Simulation summary

1. GaSb, ultrathin sheet: LDA+SOC theoretical band gap 0.00 eV
2. OsIrSe<sub>4</sub> (space group P2/m, No. 10): PBE (remark: doubtful: it includes the strain energy of another functional's geometry) energy of formation -0.02 eV/atom
3. La<sub>2</sub>CoAlO<sub>6</sub> (space group P4/mmm, No. 123), at 5 GPa: MACE-MPA-0 (machine-learned potential) volume 11.0 Å³/atom
4. B20 RuSi, at 1.5 GPa: PBE lattice constant a 4.724 Å, density 8.136 g/cm³, mean distance to the nearest neighbour 2.391 Å, shortest distance from Ru to its first shell of neighbours 2.391 Å, longest distance from Ru to its first shell of neighbours 2.894 Å, change in volume -0.739 %; vs experiment: RuSi (P213) at ambient pressure: a = 4.701 Å (powder); RuSi (cubic, T^4, P213) at ambient pressure: density = 8.3 g/cm³
5. Cd<sub>2</sub>SnSe<sub>2</sub>Te (space group P3m1, No. 156), at 1.5 GPa: PBE change in volume -2.688 %
6. B33 HfPt: r2SCAN+rVV10 density of states within about 0.2 eV of the Fermi level 0.421 states/eV per atom, mean Fermi velocity 4.532 10⁵ m/s
7. CoAs (space group Pnma, No. 62), under biaxial strain of +1.5% in the (001) plane: PW91 net moment 0.10 μB/atom
8. AlNbC<sub>2</sub> (space group P-6, No. 174): PBE density of states within about 0.4 eV of the Fermi level 0.467 states/eV per atom
9. orthorhombic tridymite (SiO<sub>2</sub>) (space group C222<sub>1</sub>, No. 20): r2SCAN lattice constant a 4.959 Å, lattice constant b 8.820 Å, lattice constant c 8.258 Å, density 2.210 g/cm³, mean distance to the nearest neighbour 1.607 Å; vs experiment: a = 5.034, b = 8.755, c = 8.212 Å (diffraction, on the paper's own axes), density = 2.26 g/cm³ (α-tridymite, natural mineral)
10. CsCl-type CoFe: PBE net moment 2.27 μB/atom; vs experiment: saturation moment per atom = 2.42 μB (magnetization)
11. Re4As6S3 (space group R3m), -1% uniaxial strain along [11-20]: PBEsol lattice constant a 6.965 Å, lattice constant c 17.17 Å, density 8.971 g/cm³, mean distance to the nearest neighbour 2.381 Å, shortest distance from S to its first shell of neighbours 2.317 Å, longest distance from S to its first shell of neighbours 2.333 Å
12. wurtzite GaN (space group P63mc), +2% uniaxial strain along [1-100]: PBE theoretical band gap 1.59 eV; vs experiment: unstrained GaN (P63mc): band gap = 3.4 eV (bulk)
13. TiO2 (space group P3221), +1.6% biaxial strain in the (0001) plane: Buckingham (force field) volume 21.5 Å³/atom; vs experiment: unstrained TiO2 (P42/mnm): volume = 10.39 Å³/atom (300 K, diffraction)
14. ordered Na<sub>0.75</sub>Li<sub>0.25</sub>I (space group R-3m, No. 166): PBE theoretical smallest direct gap 3.671 eV
15. GeSi<sub>2</sub> (space group I-4m2, No. 119), +1% (001) biaxial strain, out-of-plane dimension fixed: LDA theoretical band gap 0.37 eV
16. Mg<sub>3</sub>BiPAs<sub>2</sub> (space group P-6m2, No. 187), at 1 GPa: PBEsol change in volume -2.160 %
17. AsNbO4 (space group Cmmm): PW91 (remark: doubtful: it includes the strain energy of another functional's geometry) energy of formation -1.89 eV/atom
18. BeCdZnS<sub>3</sub> (space group P3m1, No. 156): GLLB-SC hole mass (harmonic mean over directions) 0.579 m_e
19. ScInGaN<sub>3</sub> (space group P3m1, No. 156), under biaxial strain of -1.6% in the (10-10) plane: SCAN energy relative to the unstrained cell 7.721 meV/atom, mean in-plane stress, positive in tension -6.707 GPa
20. CrSBr (space group Pmmn, No. 59), at 4 GPa: PBEsol largest spin moment on one atom 2.747 μB; vs experiment: CrSBr (orthorhombic FeOCl-type, Pmmn) at ambient pressure: ordered moment = 3.09 μB (for Cr, 1.8 K, neutron powder diffraction)
21. HfO2 (space group Pca21), -1.5% biaxial strain in the (001) plane: PBE volume 11.0 Å³/atom; vs experiment: unstrained HfO2 (P21/c): volume = 11.53 Å³/atom (diffraction)
22. Ti<sub>4</sub>CoNiCu<sub>2</sub> (space group P4mm, No. 99): PBE lattice constant a 3.082 Å, lattice constant c 11.79 Å, density 6.466 g/cm³, mean distance to the nearest neighbour 2.556 Å, shortest distance from Ni to its first shell of neighbours 2.528 Å, longest distance from Ni to its first shell of neighbours 3.082 Å
23. La<sub>2</sub>FeAlO<sub>6</sub> (space group P4/mmm, No. 123), at 5 GPa: PBE (remark: doubtful) net moment 0.23 μB/atom
24. ordered GaTe<sub>0.5</sub>Se<sub>0.5</sub> (space group Cm, No. 8): PBE+D3(BJ) density of states within about 0.2 eV of the Fermi level 0.016 states/eV per atom